Computed values

formula, symmetry, system, functional, remark, result, observed
Li2ZnSi, P63/mmc, -, r2SCAN, -, crystallographic density D_x 2.85 g/cc; energy relative to competing phases -46 meV atom⁻¹; cohesive energy of the solid 2.64 eV atom⁻¹; density of states at the Fermi level 0.09 per eV per atom, -
Mg3InAs3, C2221, -, r2SCAN, -, net spin moment 0.00 μB/atom, -
MoOF4, I4, -, HSE06, -, computed E_gap 5.53 eV, -
rubidium trichlorostannate (RbSnCl3), P21/c, -, r2SCAN+rVV10, -, volume 30.7 A^3/atom, -
Zr2SeS2, Immm, -, "r2SCAN, for the best-conducting or the mean polarisation", -, lowest plasmon energy (best-conducting or mean polarization) 2.03 eV, -
CuBSe2, P-4m2, -, HSE06, -, volume 17.1 A^3/atom, -
Li2PtSi2, I41/amd, -, r2SCAN, -, "maximum phonon frequency ω_max at the Gamma point (no NAC) 534 cm-1; lowest optic-mode frequency ω_opt,min 87 cm-1; rms vibrational wavenumber 310 cm-1", -
tetragonal AgTmTe2, -, -, HSE06, 4f levels left out, computed direct band gap 1.43 eV, -
BaCo6Ni6B6, R-3m, -, "a learned potential, quasi-harmonic to first order, on a structure that the potential relaxed and DFT didn't", -, MLIP-predicted c-axis CTE at 300 K 7.4 ppm/K, -
Sc2H2S, P63/mmc, -, r2SCAN, -, crystallographic density D_x 3.29 g/cc; energy relative to competing phases 10 meV atom⁻¹; cohesive energy of the solid 4.45 eV atom⁻¹; density of states at the Fermi level 0.24 per eV per atom, -
Hg3GaSn2F9, P-1, -, r2SCAN, -, crystallographic density D_x 6.07 g/cc; energy relative to competing phases 107 meV atom⁻¹; cohesive energy of the solid 3.30 eV atom⁻¹, -
zinc-blende AlP, F-43m, -, r2SCAN, -, bulk modulus K 90 GPa, bulk modulus 95 GPa
parascandolaite (potassium trifluoromagnesate), -, -, rev-vdW-DF2, -, net spin moment 0.00 μB/atom, -
LaMgCu2, P63/mmc, -, r2SCAN, -, "ρ_el-ph (T = 300 K, lowest-resistivity direction) 28.72 uOhm cm; maximum-to-minimum directional resistivity ratio 2.36; Ziman resistivity ρ_e-ph at T = 77 K (r²SCAN) 7.11 uOhm cm; temperature coefficient of the phonon-limited resistivity at 300 K in r2SCAN 0.35 % per K; Drude relaxation time at 300 K (r2SCAN) 7.2 fs; r2SCAN plasma frequency 4.36 eV", -
Sr2PdAg3, Cm, -, r2SCAN, -, volume 24.6 A^3/atom, -
Cd3UO6, P21/c, -, r2SCAN, -, crystallographic density D_x 8.22 g/cc; energy relative to competing phases 12 meV atom⁻¹; cohesive energy of the solid 4.66 eV atom⁻¹, -
AgAsSe2, R-3m, -, r2SCAN+rVV10, -, net spin moment 0.00 μB/atom, -
LiTlSe, P4/nmm, -, HSE06, -, computed E_gap 1.30 eV, -
silver gallium ditelluride (AgGaTe2), I-42d, -, r2SCAN+rVV10, -, volume 30.2 A^3/atom, volume 29.51 Å³/atom (diffraction)
Sr2PdSiC6, P-6m2, -, PBEsol, -, ΔH_f -0.34 eV atom⁻¹, -
rhombohedral barium titanium oxide, -, -, "r2SCAN, of the electrons alone, at long wavelengths", -, refractive index (RI) 2.292; birefringence Δn 0.109, "BaTiO3 (P4mm): refractive index 2.39 (single crystal, wavelength not explicitly stated), size of the birefringence 0.07 (single crystal)"
Sc3ZrMo4C8, P-3m1, -, PBEsol, -, crystallographic density D_x 6.71 g/cc; density of states at the Fermi level 0.52 per eV per atom, -
LiMnSb, P4/nmm, -, r2SCAN, -, maximum local magnetic moment 4.24 μB; magnetic polarization J 0.00 T; energy of the lowest non-ferromagnetic order relative to the ferromagnetic state -294 meV per magnetic atom, -
InPb, R-3m, -, isotropic Eliashberg theory in PBEsol, -, isotropic Eliashberg T_c 4.2 K, InPb (phase not stated): superconducting temperature 6.65 K
GdOsH8, I4mm, element: H, "PBEsol, harmonic", -, "lowest non-acoustic phonon frequency at Γ using the PBEsol functional (negative values denote imaginary modes) 118 cm-1; PBEsol maximum zone-center phonon frequency without the nonanalytic term 1950 cm-1; PBEsol frequency of the softest cell-doubling mode (negative values denote imaginary modes) -28 cm-1; largest imaginary phonon frequency from PBEsol (shown as negative, 0 if none) -28 cm-1; maximum phonon frequency (PBEsol) 1952 cm-1", -
LiBiSe2, Fdd2, -, r2SCAN+rVV10, -, total (electronic + ionic) dielectric constant 246.3, -
MnRhAl2, P4/mmm, -, PBEsol, -, "mean spin polarisation of the phonon-limited current 79 %; max. current spin polarization P_max over all directions (e–ph scattering only) 79 %; unsigned mean current spin polarisation with phonon scattering alone 79 %; ρ_el-ph (T = 300 K, lowest-resistivity direction) 9.32 uOhm cm", -
defect chalcopyrite zinc gallium telluride, -, -, "at 0 K, r2SCAN+rVV10", -, maximum r_ij^S 5.71 pm/V; largest n³r at constant strain 156.5 pm/V; clamped n³r/ε in the optimal direction (ε parallel to the applied field) 13.48 pm/V, -
RbGaSb2, P21/m, -, r2SCAN+rVV10, -, net spin moment 0.00 μB/atom, -
RbTe4, P21/c, -, r2SCAN+rVV10, -, computed E_gap 0.40 eV, -
LiZnP, F-43m, -, HSE06, -, computed E_gap 1.88 eV, band gap 2.04 eV (half-Heusler)
Mo2H3, P-3m1, -, linear response in PBEsol, -, electron-phonon coupling strength 0.40, -